{"compound": "tetragonal ordered Sn0.25Ge0.125Si0.625", "space_group": "#111", "system": "+1.5% [110] uniaxial strain", "method": "r²SCAN", "V/N [Å³/atom]": 24.0}
{"compound": "W2Mo4CoRu3", "space_group": "Amm2", "method": "SevenNet-l3i5 (machine-learned potential)", "V/N [Å³/atom]": 14.9}
{"compound": "monoclinic stannous chloride", "space_group": "#12", "method": "rVV10", "V/N [Å³/atom]": 27.7, "experimental value": "SnCl2 (Pnma): volume = 26.49 Å³/atom (diffraction)"}
{"compound": "titanium nitride", "method": "MS-PBEl", "V/N [Å³/atom]": 9.6, "experimental value": "volume = 9.49 Å³/atom (diffraction)"}
{"compound": "chalcostibite copper antimony disulfide", "space_group": "#62", "system": "external pressure of 6 GPa", "method": "PBEsol", "V/N [Å³/atom]": 18.5, "experimental value": "CuSbS2 (Pnma) at ambient pressure: volume = 20.69 Å³/atom (diffraction)"}
{"compound": "triclinic AlGaHgSeTe3", "space_group": "#1", "method": "PBEsol", "V/N [Å³/atom]": 30.0}
{"compound": "orthorhombic Al2Ru3Nb", "space_group": "#65", "method": "BEEF-vdW", "V/N [Å³/atom]": 14.5}
{"compound": "trigonal Al3GaIn2Se3S3", "space_group": "#157", "method": "r2SCAN+D3(BJ)", "V/N [Å³/atom]": 24.7}
{"compound": "monoclinic PbGe", "space_group": "#8", "method": "HSE06", "V/N [Å³/atom]": 29.7}
{"compound": "orthorhombic TaCs3O2S2", "space_group": "#44", "system": "external pressure of 1.5 GPa", "method": "r²SCAN", "V/N [Å³/atom]": 31.4}
{"compound": "trigonal B3N2As", "space_group": "#156", "method": "r²SCAN", "V/N [Å³/atom]": 8.3}
{"compound": "tetragonal AlK2H5", "space_group": "#123", "method": "LDA", "V/N [Å³/atom]": 13.7}
{"compound": "monoclinic Ga2Cu4Pt5Ni", "space_group": "#12", "system": "external pressure of 12 GPa", "method": "PBEsol", "V/N [Å³/atom]": 12.6}
{"compound": "monoclinic CoYK2O4", "space_group": "#6", "method": "HSE06", "V/N [Å³/atom]": 15.0}
{"compound": "orthorhombic ordered CrIn0.5Ga0.5O4", "space_group": "#44", "method": "r2SCAN+rVV10", "V/N [Å³/atom]": 10.3}
{"compound": "tetragonal Hg3La2Sr", "space_group": "#123", "method": "PBEsol", "V/N [Å³/atom]": 29.0}
{"compound": "YZnAs", "space_group": "P-6m2", "method": "r²SCAN", "V/N [Å³/atom]": 19.9}
{"compound": "tetragonal SnGdO", "space_group": "#129", "method": "HSE06", "V/N [Å³/atom]": 20.9}
{"compound": "Ag2CdGeSe2Te2", "space_group": "C2", "system": "+0.5% uniaxial strain along [010]", "method": "r²SCAN", "V/N [Å³/atom]": 29.2}
{"compound": "BaZnAl3", "space_group": "I4mm", "method": "LDA", "V/N [Å³/atom]": 21.4}
{"compound": "triclinic InBrCl2", "space_group": "#1", "method": "HSE06+D3", "V/N [Å³/atom]": 29.4}
{"compound": "TaAlAg4", "space_group": "F-43m", "method": "PBEsol", "V/N [Å³/atom]": 17.4}
{"compound": "tetragonal perovskite lead titanate", "system": "-1% [100] uniaxial strain", "method": "r²SCAN", "V/N [Å³/atom]": 13.3, "experimental value": "unstrained PbTiO3 (P4mm): volume = 12.62 Å³/atom (298 K, diffraction)"}
{"compound": "hexagonal Nb4B2SnSe", "space_group": "#187", "method": "r²SCAN", "V/N [Å³/atom]": 15.8}
{"compound": "tetragonal ZnNiCaSi2", "space_group": "#119", "method": "HSE12s", "V/N [Å³/atom]": 16.3}
{"compound": "V2Co2SiGe", "space_group": "P-4m2", "method": "PBEsol", "V/N [Å³/atom]": 13.2}
{"compound": "tetragonal Rh2MgCaN2", "space_group": "#123", "method": "r²SCAN", "V/N [Å³/atom]": 14.3}
{"compound": "paramontroseite VO2", "space_group": "Pnma", "system": "+2% biaxial strain in the (001) plane", "method": "optPBE-vdW", "V/N [Å³/atom]": 11.0, "experimental value": "unstrained VO2 (Pnma): volume = 11.21 Å³/atom (diffraction)"}
{"compound": "In2Al5As4Bi3", "space_group": "R3m", "system": "+0.8% uniaxial strain along [1-100]", "method": "r²SCAN", "V/N [Å³/atom]": 28.4}
{"compound": "CsKAgSb", "space_group": "P21/m", "system": "-1.2% biaxial strain in the (001) plane", "method": "MACE-MPA-0 (machine-learned potential)", "V/N [Å³/atom]": 38.9}
{"compound": "CsK2ScP2O8", "space_group": "P-3m1", "system": "-2.4% uniaxial strain along [11-20]", "method": "HSEsol", "V/N [Å³/atom]": 14.3, "experimental value": "unstrained CsK2ScP2O8 (P-3m1): volume = 14.72 Å³/atom (293 K, diffraction)"}
{"compound": "monoclinic BiBa2SbO6", "space_group": "#12", "system": "+2% [100] uniaxial strain", "method": "BLYP+D3", "V/N [Å³/atom]": 17.1, "experimental value": "unstrained BiBa2SbO6 (C2/m): volume = 15.54 Å³/atom (diffraction)"}